## wurtzite AlN (P6<sub>3</sub>mc), Mg-for-Al substitution, 1 in 18
r2SCAN results
total spin magnetic moment of the cell: 0.946 μ_B
maximum local spin moment: 0.194 μ_B

## Sb<sub>2</sub>SeTe<sub>2</sub> (R3m), ultrathin sheet, 3 layers
HSE06@PBE results
theoretical band gap: 0.31 eV
measured: bulk Sb2SeTe2 (alloy, R-3m): band gap 0.24 eV (300 K, infrared transmission)

## PbSnO<sub>2</sub> (P4/nmm), ultrathin sheet, 2 layers
revPBE+D3(BJ) results
IP: 4.94 eV

## Cs<sub>2</sub>MgCdBr<sub>6</sub> (P-3m1)
PW91 results
remark: doubtful: it includes the strain energy of another functional's geometry
mixing enthalpy with respect to P63/mmc CsCdBr<sub>3</sub> and P63/mmc CsMgBr<sub>3</sub>: 1.669 meV atom⁻¹

## InScNBi(11-20) (P3m1), 3.6 Å film
PW91 results
remark: doubtful: it includes the strain energy of another functional's geometry
surface energy γ: 0.07 J m-2

## AgCuIn<sub>4</sub> (I422), neutral Cu vacancy, 24-atom cell, from the pure elements
optB88-vdW results
remark: doubtful: it includes the strain energy of another functional's geometry
ΔE<sub>f</sub>: 0.04 eV

## zinc-blende SiGe(110) (F-43m), 13.8 Å film, hydrogen-capped
PBE results
theoretical band gap: 1.09 eV
measured: Si0.5Ge0.5 (alloy, amorphous): optical gap 1.43 eV (film, hydrogenated a-Si,Ge:H, about 50 at.% Ge, magnetron sputtered, Tauc plot)

## beta1-V<sub>2</sub>H, Cr-for-vanadium substitution, 1 in 24
PBE results
DOS within ~0.4 eV of E<sub>F</sub>: 0.669 states/eV per atom

## Cu<sub>2</sub>WS<sub>2</sub>Se<sub>2</sub> (Cmm2)
PET-MAD-S 1.6+D3(BJ) (machine-learned potential) results
VRH shear modulus G: 15.87 GPa
E<sub>Hill</sub>: 39.74 GPa
Poisson's ratio (Hill): 0.252

## IrMoO<sub>5</sub> (Amm2)
SevenNet-0 (machine-learned potential) results
VRH shear modulus G: 41.38 GPa
E<sub>Hill</sub>: 115.1 GPa

## Ge<sub>7</sub>Si<sub>5</sub> (P1), Sb-for-Ge substitution (next to 3 Ge and 1 Si), 1 in 21
PET-OMAD-S (machine-learned potential) results
ΔE<sub>sub</sub>: 0.73 eV

## Si3Ge3N8 (R-3m)
MACE-MPA-0 (machine-learned potential) results
formation energy per atom: -0.53 eV/atom

## MgZnO<sub>2</sub> (Cm), neutral O vacancy (site 2 of 8), 32-atom cell
PBE results
mean outward displacement of first-shell atoms from the defect site: -0.070 angstrom
maximum atomic displacement in the host lattice: 0.293 angstrom

## orthorhombic SrCuO<sub>2</sub>(001), 4.0 Å film
PBE results
IP: 4.22 eV

## CdSnSb2 (R3m)
PET-OMat-S (machine-learned potential) results
mean atomic volume: 36.5 Å³/atom

## Sr<sub>4</sub>SSe<sub>3</sub>(10-10) (R-3m), 3.8 Å film
PET-OMat-S (machine-learned potential) results
surface energy γ: 0.71 J m-2